DFT results

PET-OMat-S (machine-learned potential) predicts that TlSbTe₂ (R3̄m, no. 166) (at a pressure of 3 GPa) has a volume of 31.8 Å³/atom. As measured, TlSbTe2 (R-3m) at ambient pressure has a volume of 32.93 Å³/atom (diffraction).
B1WC gives NiTa₂Cl₁₂ (P1̄, no. 2) (uniaxial [100] strain of -3.6%) a calculated band gap of 3.13 eV.
HISS gives VWS₃Se (P3m1, no. 156) (at a pressure of 2 GPa) a largest spin moment on one atom of 1.183 μB.
MACE-MPA-0 (machine-learned potential) predicts that Ta₃Ni₄ (I4/mmm, no. 139) has a shear modulus (Hill average) of 72.52 GPa, a Young's modulus (Hill average) of 190.5 GPa, an elastic constant C11 of 214.9 GPa, an elastic constant C12 of 148.3 GPa, an elastic constant C13 of 128.7 GPa and an elastic constant C33 of 304.0 GPa.
HSE06 gives ordered Zr₁.₅Ti₀.₅CSn (P3m1, no. 156) a density of states within about 0.2 eV of the Fermi level of 0.323 states/eV per atom, a shear modulus (Hill average) of 89.44 GPa, a Young's modulus (Hill average) of 221.6 GPa, an elastic constant C11 of 244.6 GPa, an elastic constant C12 of 72.22 GPa and an elastic constant C13 of 96.54 GPa.
HSE12 gives Cu₂Cr₃TaS₈ (R3̄m, no. 166) (remark: not the ground state; doubtful) a calculated band gap of 0.60 eV.
r²SCAN predicts that WRh (Pmma, no. 51) has a density of 16.28 g/cm³, a mean distance to the nearest neighbour of 2.717 Å, a lattice constant a of 13.39 Å, a lattice constant b of 2.735 Å, a lattice constant c of 4.790 Å and a mean distance from the W site to its 12 nearest neighbours of 2.745 Å.
TPSSh gives Fe₂As₂N₃Br₃ (P1, no. 1) (at the lattice parameters of Fe₂P₂N₃Br₃) a calculated smallest direct gap of 1.650 eV and a largest spin moment on one atom of 3.586 μB.
rMS-RPBEl predicts that Ag₇Cd (Fmmm, no. 69) has a formation energy of -0.03 eV/atom.
r²SCAN predicts that MgRh₆Ni (C2/m, no. 12) (remark: doubtful: it includes the strain energy of another functional's geometry) has a formation energy of -0.10 eV/atom.
r²SCAN gives BiO₂ (C2/c, no. 15) a shortest distance from Bi to another atom of 2.091 Å.
HISS predicts that Sr2PtAuGa12 (I4/mmm) (+1% biaxial strain in the (100) plane) has a volume of 19.9 Å³/atom.
PBEsol gives Hf4CoCu3 (Pmm2) a formation energy of -0.21 eV/atom.
LDA gives TaRu2In (Fm-3m) (+6.75% shear strain between [110] and [001]) (remark: doubtful: the average over energy may be far from the value at the Fermi level itself, and can even change the other way) a density of states within about 0.2 eV of the Fermi level of 0.116 states/eV per atom.
rVV10 gives fcc Ar (Fm-3m) a shear modulus (Hill average) of 2.34 GPa, a Young's modulus (Hill average) of 6.01 GPa, an elastic constant C11 of 6.34 GPa, an elastic constant C12 of 3.79 GPa and an elastic constant C44 of 3.51 GPa. In experiments on Ar (Fm-3m), the shear modulus is 1 GPa (solid, 76.8 K, Hill average of single-crystal elastic constants), the Young's modulus is 2.6 GPa (solid, 76.8 K, Hill average of single-crystal elastic constants), the C11 is 2.77 GPa (solid, single crystal, 80 K), the C12 is 1.83 GPa (solid, single crystal, extrapolated to 0 K) and the C44 is 1.17 GPa (fcc, single crystal, 82 K, Brillouin scattering).
MACE-MPA-0 (machine-learned potential) gives Ta₄Pt₃ (P6/mmm, no. 191) an elastic constant C44 of 58.09 GPa, a Poisson's ratio (Hill average) of 0.334, a longitudinal speed of sound in a polycrystal of 4.574 km/s, a transverse speed of sound in a polycrystal of 2.285 km/s and an elastic Debye temperature of 298.1 K.
HSE06 predicts that ordered Hg₀.₇₅Zn₀.₂₅S (P4̄3m, no. 215) (P4̄3m configuration) has a volume of 24.4 Å³/atom.
PBEsol predicts that Ni₃Cu₂ (R3̄m, no. 166) has a net magnetic moment of 0.29 μB/atom.
r²SCAN predicts that CoNi₇Si₂Ge₂ (Pm, no. 6) (at a pressure of 5 GPa) has a volume of 10.8 Å³/atom.
GAM gives C₁₈H₄Br₄N₄S₄ (P1̄, no. 2) (remark: doubtful: it includes the strain energy of another functional's geometry) a formation energy of 0.05 eV/atom.
r²SCAN predicts that HfFePb₂O₆ (Fm3̄m, no. 225) has a formation energy of -2.05 eV/atom.
rMS-RPBEl predicts that U2W (I4/mmm) has a volume of 18.4 Å³/atom.
rev-vdW-DF2 predicts that ordered W₀.₅Mo₀.₅S₁.₂₅Te₀.₇₅ (P3m1, no. 156) (uniaxial [112̄0] strain of -2.4%) has an energy relative to the unstrained cell of 7.332 meV/atom and a uniaxial stress, positive in tension of -4.840 GPa.
rVV10 predicts that Zr₃TaSe₈ (R3̄m, no. 166) has a lowest optical phonon at the zone centre (negative if imaginary) of 52.64 cm⁻¹.